Computed values

PBEsol gives Cd3ZnSe2Te2 in Amm2 a calculated minimum vertical band gap of 0.396 eV.
r2SCAN gives orthorhombic AuAg2 in Immm, no. 71 a shear sound speed (polycrystalline) of 1.510 km s⁻¹ and a Debye temperature derived from elastic moduli of 196.1 K.
PBEsol predicts that rhombohedral Bi2Sn3As6 in R3m, no. 160 has an incompressibility of 57 GPa.
PBEsol predicts that Ti8Fe3Ni in P422 (on the lattice of Zr8Fe3Ni) has a calculated E_gap of 0.0 eV.
r²SCAN+D3(BJ) gives Cu2VS4 in P-42m an E_form of -0.6 eV per atom.
PET-OMat-S+D3(BJ) (machine-learned potential) predicts that rhombohedral Na2CuRhCl6 in R3, no. 146 (remark: doubtful: it relaxed to a cell whose proportions differ from the given one's by over 8%) has an incompressibility of 26 GPa.
AM05 predicts that hexagonal Sc2NbB6 in P6/mmm, no. 191 has an electronic DOS in a window of about ±0.2 eV centered on the Fermi energy of 0.180 states/eV per atom.
HSE06 predicts that tetragonal NiZnSi in P4_2/mmc, no. 131 (remark: without LO-TO splitting) has a highest Γ-point phonon frequency of 327 1/cm.
MACE-MPA-0 (machine-learned potential) predicts that cubic TiRhAs in F-43m, no. 216 (+2% [111] uniaxial strain) has an atomic volume of 17 Å3/atom. When unstrained TiRhAs (Pnma) is measured, the volume is 14.88 Å³/atom (diffraction).
PBEsol gives SnSi2 in I41/amd (-2.25% biaxial strain in the (001) plane) (remark: without LO-TO splitting) a highest Γ-point phonon frequency of 455 1/cm.
GFN1-xTB (tight binding) gives tetragonal ordered Si0.1Ge0.9 in I-4m2, no. 119 (-0.8% [110] uniaxial strain) (remark: without LO-TO splitting) a highest Γ-point phonon frequency of 313 1/cm.
HISS gives trigonal CaMn2P2 in P-3m1, no. 164 (-0.75% [0001] uniaxial strain) a magnetic moment of 2.0 μB/atom.
r2SCAN gives TiMoN2 in P-6 a calculated density of 6.835 g cm⁻³, an average nearest-neighbor distance ⟨dNN⟩ of 2.014 Å, a lattice parameter along the a axis of 5.085 Å, a cell parameter along the c axis of 5.594 Å and a d_avg (Ti site to first-shell neighbours) of 2.079 Å.
HISS predicts that orthorhombic TaW3Nb2 in Cmm2, no. 35 has an electronic DOS in a window of about ±0.2 eV centered on the Fermi energy of 0.627 states/eV per atom.
PBEsol+DMFT predicts that tetragonal zinc titanium nitride in I-42d, no. 122 (biaxial ε∥ = +3%, (001) plane) has a calculated E_gap of 2.6 eV.
HSEsol gives orthorhombic SrCo2Ge2 in Fmmm, no. 69 an electronic DOS in a window of about ±0.4 eV centered on the Fermi energy of 0.225 states/eV per atom.
HSE06 gives 2H-MoTe2 in P63/mmc a calculated minimum vertical band gap of 1.474 eV. Measurements on it find a smallest direct gap of 1.03 eV (room-temperature photoluminescence).
r2SCAN predicts that Sn2SiC in P3m1 (+2% uniaxial strain along [0001]) has a lattice parameter along the a axis of 3.873 Å, a cell parameter along the c axis of 6.675 Å, a calculated density of 5.315 g cm⁻³, an average nearest-neighbor distance ⟨dNN⟩ of 2.326 Å, a shortest C–neighbor distance in the first coordination shell of 2.233 Å and a longest C–X distance (X = first-shell neighbor) of 2.332 Å.
PBEsol predicts that triclinic SrAs2Se4 in P1, no. 1 has an incompressibility of 19 GPa.
r2SCAN predicts that monoclinic K3Au3H4F2 in Cm, no. 8 has a reciprocal of the direction-averaged inverse hole effective mass of 1.955 m₀, a GH of 3.05 GPa, a VRH Young's modulus of 8.40 GPa, an isotropic Poisson ratio (VRH) of 0.377 and a longitudinal wave velocity of the polycrystalline aggregate of 1.776 km s⁻¹.
DD-RSH-CAM predicts that BeAg2TiSe4 in I-42m has a calculated E_gap of 2.0 eV.
r²SCAN+D3(BJ) predicts that Au2Ga2Se3S in Pm (on the lattice of Au2Al2Se3S) (remark: without LO-TO splitting) has a highest Γ-point phonon frequency of 361 1/cm.
MVS predicts that monoclinic potassium metaborate in C2/m, no. 12 has a calculated E_gap of 6.3 eV.
r²SCAN+D3(BJ) gives Mg2SiO4 in Cmc21 (at 5 GPa) a ⟨ε∞⟩ of 3.068 and a n_avg (long-wavelength limit, mean over directions) of 1.752. Measurements on Mg2SiO4 (forsterite) at ambient pressure find a refractive index of 1.67 (at 589 nm, single value for birefringent crystal).
HSE06 gives tetragonal Sc3Pd2Ni in P4/mmm, no. 123 (remark: without LO-TO splitting) a highest Γ-point phonon frequency of 263 1/cm.
PET-OMAD-S (machine-learned potential) gives monoclinic Mg6SSe5 in C2/m, no. 12 a GH of 43.38 GPa, a VRH Young's modulus of 106.5 GPa, an isotropic Poisson ratio (VRH) of 0.227, a longitudinal wave velocity of the polycrystalline aggregate of 5.530 km s⁻¹, a shear sound speed (polycrystalline) of 3.286 km s⁻¹ and a Debye temperature derived from elastic moduli of 400.9 K.
PET-OMAD-S (machine-learned potential) gives tetragonal ordered V3W0.5Mo0.5 in P4/mmm, no. 123 a GH of 27.50 GPa, a VRH Young's modulus of 78.73 GPa, a single-crystal elastic constant C11 of 226.3 GPa, a single-crystal elastic constant C12 of 192.3 GPa, a single-crystal elastic constant C13 of 153.7 GPa and a single-crystal elastic constant C33 of 267.8 GPa.
PBEsol+SOC predicts that rutile germanium oxide (biaxial ε∥ = +2%, (110) plane) has a calculated minimum vertical band gap of 1.141 eV. Experimentally, unstrained GeO2 (rutile, P42/mnm) has a band gap of 4.68 eV (10 K, optical absorption).
PBEsol predicts that tetragonal LaYInGa in P4mm, no. 99 has an E_form of -0.6 eV per atom.
MACE-MPA-0 (machine-learned potential) predicts that orthorhombic Nb2Pd3 in Immm, no. 71 (-1.5% [010] uniaxial strain) (remark: without LO-TO splitting) has a highest Γ-point phonon frequency of 181 1/cm.
PBEsol gives orthorhombic Rh2CuZn3 in Cmmm, no. 65 an atomic volume of 13 Å3/atom.
r2SCAN gives LaNiBi in F-43m (+1.2% shear strain between [001] and [110]) an energy difference ΔE with respect to the unstrained lattice of 0.300 meV per atom and a σ_shear of 0.320 GPa.